Calculated properties

Calculations on NaLi3ZrSe4 (P-43m) with LDA+SOC (remark: doubtful) yield a directionally averaged hole effective mass (harmonic mean) of 1.739 m_e.

Calculations on tetragonal BaCo<sub>2</sub>Si<sub>2</sub> (I4/mmm) with r2SCAN yield a mean density of states in a window of roughly ±0.2 eV centred on E<sub>F</sub> of 0.322 states/eV per atom, a G<sub>VRH</sub> of 53.50 GPa, a VRH Young's modulus of 130.6 GPa, an elastic stiffness coefficient c<sub>11</sub> of 173.7 GPa, an elastic stiffness coefficient c<sub>12</sub> of 53.01 GPa and an elastic stiffness coefficient c<sub>13</sub> of 50.21 GPa.

With PBEsol, we obtain for hexagonal InN (P-6m2) a V/N of 13.0 Å³/atom. Measurements on InN (P63mc) find a volume of 15.39 Å³/atom (diffraction).

With PET-OMat-S (machine-learned potential), we obtain for trigonal In<sub>2</sub>AlN<sub>2</sub>P (P3m1) an E<sub>form</sub> of -0.22 eV/atom.

Calculations on monoclinic MgZn<sub>2</sub>Cl<sub>6</sub> (C2/m) with PET-MAD-S 1.6+D3(BJ) (machine-learned potential) yield an E<sub>form</sub> of -1.68 eV/atom.

Calculations on TaVCSi (P-3m1) with PET-OMAD-S (machine-learned potential) yield a V/N of 12.3 Å³/atom.

Calculations on tetragonal Nb<sub>4</sub>Cr (I4/m) with r2SCAN (remark: without LO-TO splitting) yield an ω<sub>max</sub>(Γ) of 234 cm⁻¹.

With PBEsol, we obtain for hexagonal V<sub>3</sub>GaC<sub>2</sub> (P6<sub>3</sub>/mmc) a V/N of 10.6 Å³/atom.

With rMS-RPBEl, we obtain for rhombohedral HfSi<sub>5</sub>C<sub>6</sub> (R3) (+1.5% biaxial strain in the (0001) plane) a ΔE vs. the undeformed cell of 7.483 meV/atom and an average in-plane normal stress (+ tensile, − compressive) of 7.042 GPa.

With PBEsol, we obtain for GaBiSSe3 (P1) an E<sub>form</sub> of -0.32 eV/atom.

Calculations on KSnFI2 (P21/m) (-1.5% biaxial strain in the (001) plane) with SevenNet-l3i5+D3(BJ) (machine-learned potential) (remark: doubtful: it relaxed to a cell whose proportions differ from the given one's by over 8%; without LO-TO splitting) yield an ω<sub>max</sub>(Γ) of 328 cm⁻¹.

With GLLB-SC, we obtain for PbCdSe2 (R-3m) (-1% uniaxial strain along [0001]) a calculated lowest direct bandgap of 1.317 eV.